Computed values

We ran DFT-HSE06 on Ba2OTe in P4/nmm and found that its calculated band gap is 2.6 eV. As measured, Ba2OTe (P4/nmm) has a band gap of 2.93 eV (single crystal, optical absorption edge).